Calculated properties

We ran PBEsol on TiVCN [P3m1] and found that its density of states within about 0.2 eV of the Fermi level is 0.812 states/eV per atom, its mean Fermi velocity is 2.147 10⁵ m/s, its spin polarisation near the Fermi level is 14.55 % and its largest spin moment on one atom is 0.220 μB.
We ran LDA on intermetallic Co5Cu [P-6m2] and found that its density of states within about 0.2 eV of the Fermi level is 0.847 states/eV per atom, its spin polarisation near the Fermi level is -58.42 % and its largest spin moment on one atom is 1.579 μB.
We ran PBE on TiTaCSi [R3m] (external pressure of 1.5 GPa) and found that its density of states within about 0.2 eV of the Fermi level is 0.581 states/eV per atom and its mean Fermi velocity is 4.396 10⁵ m/s.
We ran PBEsol on intermetallic CrFePt2Ni4 [Pmmm] and found that its density of states within about 0.2 eV of the Fermi level is 1.078 states/eV per atom, its spin polarisation near the Fermi level is 15.02 % and its largest spin moment on one atom is 3.063 μB.
We ran TPSS on rocksalt CeSb (remark: doubtful: the cell isn't fully relaxed) and found that its density of states within about 0.2 eV of the Fermi level is 3.872 states/eV per atom, its mean Fermi velocity is 0.581 10⁵ m/s, its spin polarisation near the Fermi level is 92.62 % and its largest spin moment on one atom is 0.782 μB. Experimentally, CeSb (Fm-3m) has an ordered moment of 2 μB (magnetically ordered phases, for Ce, quoted from earlier experiments).
When intermetallic Zr6CoAl2 [P-62m] (under uniaxial strain of +4.5% in the [11-20] direction, other dimensions fixed) is calculated with PBEsol, the density of states within about 0.2 eV of the Fermi level is 1.175 states/eV per atom, the energy relative to the unstrained cell is 22.25 meV/atom and the uniaxial stress, positive in tension is 7.698 GPa.
We ran PBE+SOC on Ti2SiGe [C2/m] (+1.2% biaxial strain in the (001) plane) and found that its density of states within about 0.2 eV of the Fermi level is 0.545 states/eV per atom.
When IrPdSi2 [Pmn21] (+3% biaxial strain in the (001) plane, other dimensions held) is calculated with PBE, the density of states within about 0.2 eV of the Fermi level is 0.198 states/eV per atom, the energy relative to the unstrained cell is 32.42 meV/atom and the mean in-plane stress, positive in tension is 10.96 GPa.
We ran r²SCAN on ordered Hf0.5Zr0.5N [P4/mmm] ((001) biaxial strain, ε = -1%) and found that its density of states within about 0.2 eV of the Fermi level is 0.294 states/eV per atom and its mean Fermi velocity is 10.51 10⁵ m/s.
We ran WC on L11 NiCu (remark: doubtful) and found that its density of states within about 0.2 eV of the Fermi level is 0.815 states/eV per atom.
We ran SCAN on Ga2SbP2As [Imm2] and found that its density of states within about 0.2 eV of the Fermi level is 0.119 states/eV per atom.
We ran rev-vdW-DF2 on GeC [Pmma] and found that its density of states within about 0.2 eV of the Fermi level is 0.182 states/eV per atom.
When TiSSe [P-3m1] is calculated with PBE+D3(BJ), the density of states within about 0.2 eV of the Fermi level is 0.277 states/eV per atom.
We ran PBEsol on ScNiO3 (scandium nickel oxide) [P4mm] (external pressure of 1.5 GPa) and found that its density of states within about 0.2 eV of the Fermi level is 0.286 states/eV per atom.
When Nb2CN [Pmm2] (+2% biaxial strain in the (100) plane, other dimensions held) is calculated with r²SCAN, the density of states within about 0.2 eV of the Fermi level is 0.561 states/eV per atom, the mean Fermi velocity is 3.596 10⁵ m/s, the energy relative to the unstrained cell is 19.59 meV/atom and the mean in-plane stress, positive in tension is 13.34 GPa.
When intermetallic TiW2 [Cmmm] ((001) biaxial strain, ε = -0.75%) is calculated with revPBE, the density of states within about 0.2 eV of the Fermi level is 0.965 states/eV per atom, the energy relative to the unstrained cell is 1.860 meV/atom and the mean in-plane stress, positive in tension is -2.520 GPa.
When intermetallic RuCuZn4 [P6/mmm] is calculated with PW91, the density of states within about 0.2 eV of the Fermi level is 0.426 states/eV per atom.
When intermetallic CoRh4Al5 [P4/m] is calculated with PBEsol, the density of states within about 0.2 eV of the Fermi level is 0.302 states/eV per atom.
When Y2NbTe2S [P-3m1] is calculated with r²SCAN, the density of states within about 0.2 eV of the Fermi level is 0.722 states/eV per atom.
We ran PBEsol on MnVBi2Br2 (manganese vanadium bismuth bromide) [Pm] (remark: not the ground state) and found that its density of states within about 0.2 eV of the Fermi level is 0.666 states/eV per atom, its spin polarisation near the Fermi level is 10.49 % and its largest spin moment on one atom is 3.849 μB.
When TaNb2CN2 [Immm] (+3% biaxial strain in the (001) plane) is calculated with PBE, the density of states within about 0.2 eV of the Fermi level is 0.466 states/eV per atom, the energy relative to the unstrained cell is 32.57 meV/atom and the mean in-plane stress, positive in tension is 15.11 GPa.
We ran r²SCAN on Ta3W2C3Si2 [R3m] and found that its density of states within about 0.2 eV of the Fermi level is 0.601 states/eV per atom.
When MnAs [Pnma] (-1.5% biaxial strain in the (001) plane, other dimensions held) is calculated with LDA, the density of states within about 0.2 eV of the Fermi level is 0.532 states/eV per atom, the spin polarisation near the Fermi level is -31.77 % and the largest spin moment on one atom is 1.817 μB. Experimentally, unstrained MnAs (NiAs type, P63/mmc) has an ordered moment of 2.7 μB (powder, for Mn, 293 K, magnetic form factor extrapolated to zero scattering vector, neutron diffraction).
We ran PBE on ZrNbN2 (zirconium niobium nitride) [P-6m2] ((0001) biaxial strain, ε = -1%) and found that its density of states within about 0.2 eV of the Fermi level is 0.347 states/eV per atom and its mean Fermi velocity is 4.437 10⁵ m/s.
When intermetallic WRu [P4/mmm] is calculated with RPBE, the density of states within about 0.2 eV of the Fermi level is 1.021 states/eV per atom and the mean Fermi velocity is 5.769 10⁵ m/s.
When NbWCN [Pmm2] (sheared by +6.75% between the [010] and [001] axes) is calculated with PW91, the density of states within about 0.2 eV of the Fermi level is 0.110 states/eV per atom.
When HfWCN [R3m] is calculated with LDA, the density of states within about 0.2 eV of the Fermi level is 0.316 states/eV per atom and the mean Fermi velocity is 6.397 10⁵ m/s.
We ran PBEsol on intermetallic CoNi2Cu [R3m] (uniaxial strain ε = +2.4% along [11-20]) and found that its density of states within about 0.2 eV of the Fermi level is 1.112 states/eV per atom, its mean Fermi velocity is 2.786 10⁵ m/s, its spin polarisation near the Fermi level is -67.20 % and its largest spin moment on one atom is 1.652 μB.
When rock-salt ZrN [Fm-3m] is calculated with RPBE, the density of states within about 0.2 eV of the Fermi level is 0.344 states/eV per atom, the mean Fermi velocity is 9.942 10⁵ m/s, the shear modulus (Hill average) is 141.7 GPa, the Young's modulus (Hill average) is 354.8 GPa, the elastic constant C11 is 498.9 GPa and the elastic constant C12 is 108.3 GPa. In experiments on it, the shear modulus is 159 GPa (NaCl type), the Young's modulus is 510 GPa (fcc), the C11 is 471 GPa (rock salt) and the C12 is 88 GPa (295 K, neutron scattering).
When AuO2 (gold oxide) [Cmcm] ((001) biaxial strain, ε = -1.5%) is calculated with rev-vdW-DF2, the density of states within about 0.2 eV of the Fermi level is 0.797 states/eV per atom.
We ran PBE on ordered Zr0.5Ti0.5Si [P21/m] (+1.6% (001) biaxial strain, out-of-plane dimension fixed) and found that its density of states within about 0.2 eV of the Fermi level is 0.313 states/eV per atom, its energy relative to the unstrained cell is 8.372 meV/atom and its mean in-plane stress, positive in tension is 5.097 GPa.
When CaCu5-type SrCu5 (-3% (0001) biaxial strain, out-of-plane dimension fixed) is calculated with PBEsol, the density of states within about 0.2 eV of the Fermi level is 0.483 states/eV per atom, the energy relative to the unstrained cell is 18.22 meV/atom and the mean in-plane stress, positive in tension is -6.626 GPa.